{"formula": "ordered Ba0.5Sr0.5TiO3", "sg": "Amm2, no. 38", "xc": "GGA-PBEsol", "remark": "without LO-TO splitting", "top zone-centre optical mode [cm^-1]": 764}
{"formula": "LiCd", "sg": "Fd-3m, no. 227", "case": "constrained to the LiAl lattice", "xc": "PET-OMat-S (machine-learned potential)", "remark": "without LO-TO splitting", "top zone-centre optical mode [cm^-1]": 389}
{"formula": "LiAlO2", "sg": "P3m1", "xc": "GGA-PBE", "remark": "without LO-TO splitting", "top zone-centre optical mode [cm^-1]": 857}
{"formula": "hcp cadmium", "xc": "GGA-PBE", "remark": "without LO-TO splitting", "top zone-centre optical mode [cm^-1]": 81}
{"formula": "ordered In0.75Ga0.25P0.5As0.5", "sg": "Pmm2, no. 25", "xc": "r²SCAN", "remark": "without LO-TO splitting", "top zone-centre optical mode [cm^-1]": 332}
{"formula": "AlSb (aluminum antimonide)", "sg": "F-43m, no. 216", "xc": "PBEsol+D3(BJ)", "remark": "without LO-TO splitting", "top zone-centre optical mode [cm^-1]": 323, "experiment": "highest zone-centre phonon 319 cm⁻¹ (infrared reststrahlen reflectivity)"}
{"formula": "RbO3Br", "sg": "R3m, no. 160", "case": "constrained to the CsO3Br lattice", "xc": "PET-OMAD-S (machine-learned potential)", "remark": "without LO-TO splitting", "top zone-centre optical mode [cm^-1]": 770}
{"formula": "Cs3BrI2", "sg": "I4/mmm, no. 139", "case": "(001) biaxial strain, ε∥ = -2.25%, ε⊥ = 0", "xc": "GGA-PBEsol", "remark": "without LO-TO splitting", "top zone-centre optical mode [cm^-1]": 83}